At the DFT (PBEsol) level, MgHfN₂ (Pnma, no. 62) (remark: without LO-TO splitting) shows a highest phonon wavenumber at q = 0 (without LO–TO splitting) of 747 cm^-1.
At the hybrid DFT (HSE06) level, Sr₂TeH₂ (I4/mmm, no. 139) (at the lattice parameters of Ca₂TeH₂) shows a computed energy gap of 2.34 eV.
At the GAM level, Zr₂Pd₄HgAu (Cmmm, no. 65) shows a formation energy of -0.45 eV/atom.
According to DFT (PBEsol), ordered Al₀.₅In₀.₅F₂ (C2/c, no. 15) has a min. optical phonon freq. at Γ (imag. as negative) of -37.68 cm^-1, a ⟨ε∞⟩ of 3.378 and a polarization-averaged long-wavelength refractive index of 1.838.
According to DFT (PBEsol), WC-type ZrS (P-6m2) (+1% biaxial strain in the (10-10) plane) (remark: without LO-TO splitting) has a highest phonon wavenumber at q = 0 (without LO–TO splitting) of 324 cm^-1.
According to DFT (PBEsol), TiHfGaAl (Pmmm, no. 47) has a formation energy of -0.43 eV/atom.
At the hybrid DFT (HSE06) level, Cu3PSe4 (P-43m) (remark: doubtful) shows a computed energy gap of 0.32 eV. Experimentally, Cu3PSe4 (Pmn21) has a band gap of 1.35 eV (optical band gap).
According to DFT (PBEsol), Heusler Co₂MnGa (Fm3̄m, no. 225) (+1% biaxial strain parallel to (111)) has an electronic DOS in a window of about ±0.2 eV centered on the Fermi energy of 0.577 states/eV per atom, an average vF of 1.884 10⁵ m/s, a spin polarisation of the electronic states near the Fermi level of 72.74 %, a largest atomic spin magnetic moment of 2.665 Bohr magnetons, a strain energy of 3.370 meV/atom and an average in-plane stress (tensile positive) of 4.677 GPa. Experiment gives unstrained Co2MnGa (L21, Fm-3m) an ordered moment of 3 μB (for Mn).
At the DFT (r2SCAN) level, In₂BiS (R3̄m, no. 166) (remark: doubtful: it relaxed to a cell whose proportions differ from the given one's by over 8%) shows a second-order elastic constant C13 of 44.36 GPa, a second-order elastic constant C33 of 72.25 GPa, a second-order elastic constant C44 of 22.02 GPa, a ν_VRH of 0.372, a longitudinal wave speed cL in a polycrystal of 3.164 km/s and a polycrystalline transverse sound velocity of 1.428 km/s.
According to HSE06@PBE, vacancy-ordered double perovskite Cs2PtCl6 (Fm-3m) has a computed energy gap of 3.39 eV. In experiments on it, the optical gap is 2.16 eV (powder).
According to hybrid DFT (HSE06), Ag₂ZnGa (I4̄m2, no. 119) has a computed energy gap of 0.00 eV.
According to BEEF-vdW, Cd₂SiGeP₂Bi₂ (C2, no. 5) has an atomic volume of 28.8 Å^3/atom.